Simulation summary

## tetragonal SrPdCuGe2 (space group I-4m2)
PBEsol results
V/N: 19 Å³/atom

## orthorhombic ScCo (space group Cmcm)
r2SCAN results
V/N: 16 Å³/atom
experiment: ScCo (Pm-3m): volume = 15.55 Å³/atom (diffraction)

## trigonal Cs6OSe2 (space group P-3m1), under an applied pressure of 1 GPa
HSE06 results
V/N: 37 Å³/atom

## tetragonal Y2Pb (space group P4/nmm)
LDA results
V/N: 28 Å³/atom

## orthorhombic In2AlBP4 (space group Amm2)
r2SCAN results
V/N: 20 Å³/atom

## orthorhombic NTe (space group Cmcm), starting from the P21/c structure
r2SCAN+rVV10 results
remark: doubtful: two programs disagree under rev-vdW-DF2
V/N: 19 Å³/atom

## YbFCl (space group P4/nmm)
MACE-MPA-0 (machine-learned potential) results
remark: doubtful: it relaxed to a cell whose proportions differ from the given one's by over 8%
V/N: 16 Å³/atom

## BaGd2Se3 (space group P-3m1)
LDA+U results
remark: not the ground state
V/N: 26 Å³/atom

## hexagonal NdRh6Ge4 (space group P-6m2), under an applied pressure of 4 GPa
r2SCAN results
V/N: 15 Å³/atom

## Ti5Pt3Ni2Ge5 (space group C2), at 10 GPa
r2SCAN results
V/N: 16 Å³/atom

## Li2ZnTi3O8 (space group P213), -1.6% biaxial strain in the (001) plane
PET-MAD-S 1.6 (machine-learned potential) results
V/N: 10 Å³/atom

## W2Si3C5 (space group Imm2), +1.5% uniaxial strain along [010]
r2SCAN results
V/N: 12 Å³/atom

## tetragonal Cs2TaOBr5 (space group I4mm), under an applied pressure of 6 GPa
r2SCAN results
V/N: 27 Å³/atom

## YPdGa (space group P-62m), -2.4% biaxial strain in the (0001) plane
PBEsol results
V/N: 19 Å³/atom

## cubic HfFe2Al (space group Fm-3m)
r2SCAN results
remark: doubtful: the run may have ended in a false, metastable or unconverged electronic or spin state
V/N: 15 Å³/atom

## hexagonal MgZrTe2 (space group P63/mmc)
SCAN results
V/N: 25 Å³/atom

## orthorhombic V3C (space group Pmmn)
r2SCAN results
V/N: 12 Å³/atom

## trigonal Ba5V5O14 (space group P-3m1), +1.5% equibiaxial strain in (0001)
PBEsol results
remark: doubtful
V/N: 14 Å³/atom

## tetragonal Ag4AlSnSb2 (space group P-4m2)
PBEsol results
V/N: 20 Å³/atom

## NiPt (space group Pmma)
CHGNet 0.3.0 (machine-learned potential) results
V/N: 13 Å³/atom

## BaOsF6 (space group R-3m), at 2.5 GPa
SevenNet-l3i5 (machine-learned potential) results
V/N: 15 Å³/atom

## Cu3Ti (space group Pmmn)
MACE-MPA-0 (machine-learned potential) results
V/N: 13 Å³/atom

## tetragonal Pt2Si3 (space group P-4c2)
PET-OMat-S (machine-learned potential) results
V/N: 16 Å³/atom

## hexagonal W3ReS8 (space group P-6m2), +1.5% equibiaxial strain in (0001)
rev-vdW-DF2 results
V/N: 18 Å³/atom